When ZnNbF6 (Fm-3m) is calculated with GGA-PBEsol (remark: doubtful: the average over energy may be far from the value at the Fermi level itself, and can even change the other way), the density of states within about 0.2 eV of the Fermi level is 1.821 states/eV per atom. We ran LDA on Ge4NiZr (P4/mmm, no. 123) (+1% biaxial strain in the (001) plane) and found that its density of states within about 0.2 eV of the Fermi level is 0.457 states/eV per atom. We ran rev-vdW-DF2 on Au2CuPbTe4 (I-42m, no. 121) and found that its density of states within about 0.2 eV of the Fermi level is 0.527 states/eV per atom. When Mo2RhNi (Pmmn) (+1.5% biaxial strain in the (001) plane) is calculated with GGA-PBEsol, the density of states within about 0.2 eV of the Fermi level is 0.702 states/eV per atom, the energy relative to the unstrained cell is 9.245 meV/atom and the mean in-plane stress, positive in tension is 7.198 GPa. We ran GGA-PBEsol on PSeV (Immm, no. 71) and found that its density of states within about 0.2 eV of the Fermi level is 0.790 states/eV per atom, its spin polarisation near the Fermi level is 12.81 % and its largest spin moment on one atom is 0.262 μB. In experiments on Fe3Pt (Pm-3m), the ordered moment is 2.7 μB (for Fe). When L12 Fe3Pt (Pm-3m, no. 221) (spins parallel) is calculated with mBEEF, the density of states within about 0.2 eV of the Fermi level is 0.944 states/eV per atom, the mean Fermi velocity is 3.003 10⁵ m/s, the spin polarisation near the Fermi level is -77.09 % and the largest spin moment on one atom is 3.006 μB. When Al3Rh5 (Cmmm, no. 65) (+2% biaxial strain in the (010) plane, other dimensions held) is calculated with r²SCAN, the density of states within about 0.2 eV of the Fermi level is 0.570 states/eV per atom, the energy relative to the unstrained cell is 16.23 meV/atom and the mean in-plane stress, positive in tension is 9.060 GPa. We ran LAK on ZnRhTe (F-43m) (remark: doubtful: the k-mesh, or the interpolation on it, may be too coarse) and found that its density of states within about 0.2 eV of the Fermi level is 0.445 states/eV per atom. When VIrSi (P-62m) is calculated with PBEsol+SOC, the density of states within about 0.2 eV of the Fermi level is 0.964 states/eV per atom, the largest spin moment on one atom is 0.913 μB and the largest orbital moment on one atom, in size is 0.029 μB. We ran PBEsol+SOC on AgAu (P4/nmm, no. 129) and found that its density of states within about 0.2 eV of the Fermi level is 0.286 states/eV per atom. We ran GGA-PBEsol on MgCd3Se4 (C2/m) (+3% uniaxial strain along [100], other dimensions held) and found that its density of states within about 0.2 eV of the Fermi level is 0.152 states/eV per atom, its energy relative to the unstrained cell is 6.105 meV/atom and its uniaxial stress, positive in tension is 3.150 GPa. We ran r²SCAN+SOC on Pd5Re (Cmmm, no. 65) (+1.2% biaxial strain in the (001) plane) and found that its density of states within about 0.2 eV of the Fermi level is 0.844 states/eV per atom, its energy relative to the unstrained cell is 3.434 meV/atom and its mean in-plane stress, positive in tension is 3.028 GPa. We ran r²SCAN+rVV10 on AlLaPd (C2/m, no. 12) and found that its density of states within about 0.2 eV of the Fermi level is 0.477 states/eV per atom. When Nb2NiPt (P2/m) (-0.75% biaxial strain in the (001) plane) is calculated with r²SCAN, the density of states within about 0.2 eV of the Fermi level is 0.938 states/eV per atom, the energy relative to the unstrained cell is 2.294 meV/atom and the mean in-plane stress, positive in tension is -3.035 GPa. When Co5Pb (Cmmm) is calculated with LDA, the density of states within about 0.2 eV of the Fermi level is 1.193 states/eV per atom, the spin polarisation near the Fermi level is -47.05 % and the largest spin moment on one atom is 1.371 μB. When Ga2IrLa (Cmcm, no. 63) is calculated with BEEF-vdW, the density of states within about 0.2 eV of the Fermi level is 0.660 states/eV per atom.